DFT results

compound; space group; case; method; remark; result; lab value
CsLaTe2; R-3m, no. 166; -; DFT-LDA; -; lowest optical phonon at the zone centre (negative if imaginary) 56.90 cm⁻¹; -
Li; Im-3m, no. 229; starting from the I-43d structure; PBE+D3(BJ); -; volume 19.0 Å³ per atom; volume = 21.63 Å³/atom (293 K, diffraction)
Sc2V2PtCu; P4/mmm, no. 123; -; vdW-DF-cx; doubtful: it includes the strain energy of another functional's geometry; formation energy -0.13 eV per atom; -
SbBP2; P-3m1, no. 164; -; optB88-vdW; doubtful: it includes the strain energy of another functional's geometry; formation energy 0.06 eV per atom; -